GGA-PBE gives a slab model of the (11-20) surface of MgZnSe2 (roughly 10 Å in thickness, outermost Se sites occupied by O) an electron affinity of 3.61 eV.
PET-OMat-S (machine-learned potential) predicts that β-Si3N4 has a formation energy of -1.16 eV per atom. When it is measured, the formation enthalpy is -828 kJ/mol (powder, 298.15 K, fluorine combustion calorimetry).
GGA-PBEsol predicts that Pb4Sn2SeSTe4 (Cm) has a formation energy of -0.37 eV per atom.
GGA-PBE gives a (010) slab of CdZn2O3 (Imm2) (5.1 Å thick film) an ionization potential of 6.11 eV.
MS2 gives neutral Al on the Ca site (AlCa) in CaAl2Si2 (P-3m1) (in-plane strain: +1% biaxial, plane: (0001), cell size: 30 atoms, μ_i = μ_i(pure element)) (remark: doubtful: it includes the strain energy of another functional's geometry) a formation energy of 3.24 eV.
GGA-PBE predicts that the (11-20) surface of Ti4CrFe2Ni (R3m) (4.2 Å film) (remark: doubtful) has a mean distance to the nearest neighbour of 2.382 Å, a distance between the film's outermost nuclei of 2.166 Å and a shortest distance between two atoms of 2.334 Å.
LDA gives HfSnGe2O8 (P-1) a density of 7.476 g/cm³, a mean distance to the nearest neighbour of 1.907 Å, a lattice constant a of 4.598 Å, a lattice constant b of 5.443 Å, a lattice constant c of 5.448 Å and a mean distance from Sn to its 6 nearest neighbours of 2.046 Å.
PBE0@PBE predicts that a (100) slab of γ-P3N5 (5.2 Å thick film) has a calculated smallest direct gap of 4.023 eV.
PET-OMat-S (machine-learned potential) gives SiC (P3m1) a formation energy of -0.06 eV per atom. As measured, SiC (cubic, beta, F-43m) has a formation enthalpy of -65.3 kJ/mol (298.15 K).
GGA-PBEsol predicts that a (110) slab of rock-salt TaC (Fm-3m) (14.3 Å thick film) (remark: doubtful: it includes the strain energy of another functional's geometry) has a surface energy of 3.61 J/m². Experiment gives TaC (phase not stated) a mean surface energy of 1.29 J/m² (1373 K).
GGA-PBEsol gives CsICl2 (R-3m) a lattice constant a of 6.199 Å and a lattice constant c of 12.32 Å. When CsICl2 (R-3m) is measured, a = 6.328, c = 12.216 Å (CsCl2I type, 299 K).
SCAN gives a Sc substitutional on Y (ScY) in YCI (C2/m) (with 25% scandium) a density of states within about 0.4 eV of the Fermi level of 0.256 states/eV per atom.
optB88-vdW predicts that Ru2PtNi (Pmmm) (remark: without LO-TO splitting) has a highest zone-center phonon frequency of 211 cm⁻¹.
PET-MAD-S 1.6 (machine-learned potential) predicts that a Sb substitutional on Ge (SbGe) (site 2 of 2) in Si4CGe3 (Amm2) (site fraction 1/12) has a substitution energy of 0.97 eV.
r²SCAN+D3(BJ) predicts that a (001) slab of monoclinic Ag2CO3 (14.8 Å thick film) has an electron affinity of 5.37 eV.
r²SCAN gives a Sb substitutional on Se (SbSe) in Rb5CuSe3 (P31m) (site fraction 1/9) a calculated widest gap near the Fermi level of 0.366 eV and a calculated gap between filled and empty levels of 0.366 eV.
GGA-PBE gives L10 AgAu (P4/mmm) a lattice constant a of 2.909 Å, a lattice constant c of 4.209 Å, a density of 14.21 g/cm³, a mean distance to the nearest neighbour of 2.909 Å and a shortest distance between two atoms of 2.909 Å.
GGA-PBEsol predicts that ScAlGa2O6 (Cm) has a volume of 10.3 Å³ per atom.
GGA-PBE gives Hf3Si3N8 (R3) a mean electron effective mass of 0.98 electron masses.
r²SCAN gives a neutral C monovacancy (VC) (site 1 of 4) in Sn3Si5C4Ge4 (P3m1) (periodic cell with 48 atoms) a mean outward shift of the defect site's first shell of neighbours of -0.127 Å and a largest shift of a host atom of 0.188 Å.
WC predicts that CsKAgGaF6 (F-43m) (remark: doubtful) has a hole mass (harmonic mean over directions) of 2.153 m_e.
PBEsol+D3(BJ) gives a Cd substitutional on Ga (CdGa) (next to 1 Ga and 3 Te) in Ga2TeSe (P-6m2) (site fraction 1/16) (remark: doubtful) a net spin moment of the cell of 0.000 μB and a largest spin moment on one atom of 0.000 μB.
GGA-PBEsol predicts that a (010) slab of TiGeO4 (Cmmm) (6.4 Å thick film) has an ionization potential of 7.88 eV.
PET-OMat-S (machine-learned potential) gives PdNi2 (P-3m1) a bulk modulus of 187 GPa.